Simulation summary

Within MACE-MPA-0+D3(BJ) (machine-learned potential), Na$_7$TaO$_6$ [R3] is found to have a formation energy of -1.97 eV per atom.

Within GW (G₀W₀@r2SCAN), montroydite (HgO) (+2% (001) biaxial strain) is found to have a calculated minimum direct energy gap of 3.057 eV.

Within sX-LDA, InGaBP$_3$ [P6$_3$mc] is found to have a calculated minimum direct energy gap of 0.242 eV.

B2 CoGa (+2% [001] uniaxial strain) was studied in PET-OMAD-S (machine-learned potential), where its total energy per atom referenced to zero strain equals 0.640 meV/atom and its uniaxial stress (tension positive) equals 0.660 GPa.

Within DFT-HSE06, InGa$_3$Sb$_3$As [Cm] is found to have a calculated energy gap of 0.00 eV.

Within DFT-r2SCAN, Sc$_2$Te$_3$ [C2/c] (at 6 gigapascals) is found to have a mean density of states in a window of roughly ±0.2 eV centred on E$_F$ of 0.056 states/eV per atom.

Within DFT-r2SCAN, WMo [R3] is found to have an atomic volume of 16.0 Å^3/atom.

Within PET-OMat-S (machine-learned potential), Li$_2$O [P4$_2$/mnm] (-3.6% (110) biaxial strain) is found to have an atomic volume of 9.0 Å^3/atom. Experimentally, unstrained Li2O (Fm-3m) has a volume of 8.22 Å³/atom (diffraction).

Within optB86b-vdW, V2TiMoS8 [Pmm2] (remark: doubtful: it includes the strain energy of another functional's geometry) is found to have a formation energy of -1.10 eV per atom.

Pb$_2$AlNbO$_6$ [I4/m] was studied in DFT (LDA), where its m$_e$* equals 0.55 m0.

Within DFT-r2SCAN, FeMn$_3$B$_2$ [Fmm2] (remark: without LO-TO splitting) is found to have a highest-frequency Γ mode without LO–TO splitting of 633 cm-1.

Within r2SCAN+rVV10, Sn$_3$O$_2$I$_2$ [C2/m] is found to have a lowest Γ-point phonon frequency excluding acoustic modes (imaginary reported as negative) of -174.0 cm-1.